Simulation summary

compound, space group, case, method, remark, result, measured
Mg₇EuRu₄Fe, "Imm2, orthorhombic", -, PBE+U, -, formation energy per atom 0.02 eV atom⁻¹, -
ScMn₆Sn₃Si₃, "P6̄m2, hexagonal", -, DFT (PBEsol), -, net magnetization 0.89 Bohr magnetons per atom, -
InAl₂N₃, "P3m1, trigonal", -, LAK, -, formation energy per atom -0.99 eV atom⁻¹, -
MgZnO₂, "P3m1, trigonal", fixed CdZnO₂ cell, r2SCAN meta-GGA, -, calculated band-gap energy 1.71 eV, "Mg0.5Zn0.5O (alloy): band gap 4.5 eV (film, metastable solid solution)"
CoNi₂Cu₃, "Pmmm, orthorhombic", -, DFT (PBE), -, a-axis lattice constant 2.529 Å; b 3.534 Å; c-axis lattice parameter 7.656 Å; density ρ 8.906 g/cm^3; average nearest-neighbor distance 2.493 Å; minimum first-shell distance around Cu 2.525 Å, -
Cd₃S₂Se, "P3m1, trigonal", "-3% equibiaxial strain in (101̄0), other strain components zero", DFT (PBEsol), -, hole effective mass m_h* harmonically averaged over directions 0.293 m_0; E_strained − E_unstrained 20.89 meV per atom; average in-plane stress (tensile positive) -4.382 GPa, -
HfSnZr₂O₆Te₂, "Fmm2, orthorhombic", -, r2SCAN meta-GGA, doubtful, DOS within ~0.4 eV of E_F 0.108 states/eV per atom, -
rock-salt YN, "Fm3̄m, cubic", -3% [110] uniaxial strain, MACE-MPA-0 (machine-learned potential), -, cell volume per atom 14.6 Å³ per atom, unstrained YN (Fm-3m): volume 14.50 Å³/atom (diffraction)
Zr₄C₃N, "Pm3̄m, cubic", -, DFT (PBEsol), -, bulk elastic modulus 245 GPa, -
FeNi₂, "I4/mmm, tetragonal", -, DFT (PBE), without LO-TO splitting, highest-frequency Γ mode without LO–TO splitting 279 cm^-1, -
HfSnSe₃Te, "Cm, monoclinic", -, DFT-LDA, -, DOS within ~0.2 eV of E_F 0.309 states/eV per atom, -
PdFe, "Pm3̄m, cubic", -, DFT (PBE), not the ground state, net magnetization 1.70 Bohr magnetons per atom, "PdFe (alloy, Fm-3m): saturation moment per atom 1.685 μB (magnetic induction)"
TaNbC₂, "P4/mmm, tetragonal", under an applied pressure of 2.5 GPa, DFT (PBEsol), -, calculated band-gap energy 0.00 eV, -
ErMo2Fe10, Immm, -, DFT (PBE), -, formation energy per atom -0.02 eV atom⁻¹, -
Mo2S3Te, -, "sheet, +1.5% biaxial strain in its plane", GLLB-SC, -, hole effective mass m_h* harmonically averaged over directions 2.620 m_0, -
Zr₃Ge₃N₈, "R3, rhombohedral", -, DFT (PBEsol), -, cell volume per atom 12.5 Å³ per atom, -
Mn₃OsSi₃, "Pnma, orthorhombic", -, DFT (PBE), -, max. atomic spin moment m_s 2.770 μ_B, -
GeBi₂Te₄, "R3m, rhombohedral", +3% biaxial strain parallel to (0001), rVV10, -, E_strained − E_unstrained 11.23 meV per atom; average in-plane stress (tensile positive) 1.701 GPa, -
HfO₂, "P4₂/nmc, tetragonal", +1.5% biaxial strain parallel to (001), WC, -, calculated lowest direct bandgap 4.423 eV, unstrained HfO2 (phase not stated): smallest direct gap 5.9 eV
LiPdGaF₆, "P3̄1c, trigonal", -, WC, doubtful: it includes the strain energy of another functional's geometry, formation energy per atom -2.13 eV atom⁻¹, -
MnFe₂Ni, "P4/mmm, tetragonal", "uniaxial ε_[001] = +2%, ε_⊥ = 0", DFT-LDA, doubtful, net magnetization 0.57 Bohr magnetons per atom, -
TiTaWSi₆, "P2, monoclinic", -, r2SCAN meta-GGA, -, a-axis lattice constant 4.704 Å; b 6.496 Å; c-axis lattice parameter 4.715 Å; density ρ 7.716 g/cm^3; average nearest-neighbor distance 2.530 Å; angle between the a and c axes of the conventional cell 119.8 °, -
TaMo₇, "P2/m, monoclinic", -, PET-OMat-S (machine-learned potential), without LO-TO splitting, highest-frequency Γ mode without LO–TO splitting 250 cm^-1, -
LiLa2ZnGa2, P-6m2, -, MACE-MPA-0 (machine-learned potential), doubtful: it relaxed to a cell whose proportions differ from the given one's by over 8%, formation energy per atom -0.46 eV atom⁻¹, -